Simulation summary

ordered AlAs0.5P0.5 in P-4m2
functional: r²SCAN
theoretical widest gap near the Fermi level: 1.600 eV
theoretical gap between filled and empty levels: 1.600 eV

In2Ga2NAs3 in Pm, Sn substitutional on Ga (next to 2 N), dopant: Sn, 25%
functional: GGA-PBEsol
theoretical widest gap near the Fermi level: 0.419 eV
theoretical gap between filled and empty levels: 0.000 eV

ordered Ge2.5Si0.5N4 in Pm
functional: r²SCAN
theoretical widest gap near the Fermi level: 3.070 eV
theoretical gap between filled and empty levels: 3.070 eV

Zn4Se2STe in Pm, neutral Te-on-Se antisite defect (site 1 of 2), 32-site supercell
functional: GGA-PBE
theoretical widest gap near the Fermi level: 0.927 eV
theoretical gap between filled and empty levels: 0.927 eV

2H-gallium monophosphide, Si substitutional on Ga, 1 of 18 replaced
functional: GGA-PBE
theoretical widest gap near the Fermi level: 1.209 eV
theoretical gap between filled and empty levels: 0.000 eV
measured: GaP (P63mc): band gap = 2.19 eV (nanostructure, film, 10 K, photoluminescence excitation)

ordered Ge0.5Si2.5N4 in Pm, O substitutional on N (site 8 of 8), 1 of 24 replaced
functional: GGA-PBEsol
theoretical widest gap near the Fermi level: 3.383 eV
theoretical gap between filled and empty levels: 0.000 eV

wurtzite GaAs in P63mc, Al substituting for Ga, 1 in 24
functional: GGA-PBE
theoretical widest gap near the Fermi level: 0.214 eV
theoretical gap between filled and empty levels: 0.214 eV
measured: undoped GaAs (cubic, F-43m): band gap = 1.4 eV (298 K)

GaAl2N3 in P-3m1
functional: HSE
theoretical widest gap near the Fermi level: 4.310 eV
theoretical gap between filled and empty levels: 4.310 eV
measured: GaAl2N3 (alloy, P63mc): band gap = 4.87 eV (film, optical transmittance and reflectance)

CuPt-type In0.5Al0.5P, neutral In-on-Al antisite defect, 28-site supercell
functional: HSE06@PBE
theoretical widest gap near the Fermi level: 2.090 eV
theoretical gap between filled and empty levels: 2.090 eV
measured: In0.5Al0.5P (alloy, F-43m): smallest direct gap = 2.61 eV (film, 6e+17 carriers per cm³, p-type cladding layer in laser structure, photoreflectance)

Li3Al2GaO6 in C2/m, neutral Ga-on-Al antisite, 48-atom cell
functional: HSE06@PBE
theoretical widest gap near the Fermi level: 7.029 eV
theoretical gap between filled and empty levels: 7.029 eV

FeSi-type ruthenium monosilicide in P2_13
functional: PBE0
theoretical widest gap near the Fermi level: 1.614 eV
theoretical gap between filled and empty levels: 1.614 eV
measured: band gap = 0.26 eV (electrical transport)

double perovskite caesium silver indium bromide
functional: MS2
remark: doubtful
theoretical widest gap near the Fermi level: 0.520 eV
measured: optical gap = 2.36 eV (powder, diffuse reflectance)